Task: estimate the r2SCAN result for WC-type VN.
Answer: calculated band-gap energy 0.00 eV
When VN (NaCl type, Fm-3m) is measured, the band gap is 0 eV (a metal, no gap).

Task: estimate the HSE06 result for B1 P1 [P6₃mc].
Answer: calculated band-gap energy 2.07 eV
Experiment gives B1 P1 (zinc blende, F-43m) a band gap of 2.0 eV.

Q: What does HSE06 give for Cs1 Cu1 Mo1 S4 [I4̄]?
A: The calculated band-gap energy is 2.17 eV.

Task: estimate the HSE06 result for Al1 Cu1 S2 [P4̄2m].
Answer: calculated band-gap energy 3.02 eV
In the lab, Al1 Cu1 S2 (I-42d) shows a band gap of 3.35 eV.

Q: What does r2SCAN give for YScZrO5 [P31m]?
A: The calculated band-gap energy is 4.86 eV.

Task: estimate the r2SCAN+U result for Fe1 O4 Zr1 [C2/c].
Answer: calculated band-gap energy 0.56 eV

Q: What does DD-r2SCANH with spin-orbit coupling give for monoclinic Ag₃VO₄?
A: The calculated band-gap energy is 2.43 eV.

Q: What does r2SCAN give for Fe1 Ge1 Mn2 [I4̄m2]?
A: The calculated band-gap energy is 0.00 eV.

Task: estimate the r2SCAN result for YHfGe2N5 [C2/m].
Answer: calculated band-gap energy 1.72 eV

Q: What does r2SCAN give for Ba4 Ge29 Zn5 [F4̄3m]?
A: The calculated band-gap energy is 0.00 eV.

Q: What does r2SCAN+U give for Mn2Fe2OsF15 [C2/c]?
A: The calculated band-gap energy is 0.81 eV.

Task: estimate the HSE06 result for Hf1 La2 O5 [C2/c].
Answer: calculated band-gap energy 5.11 eV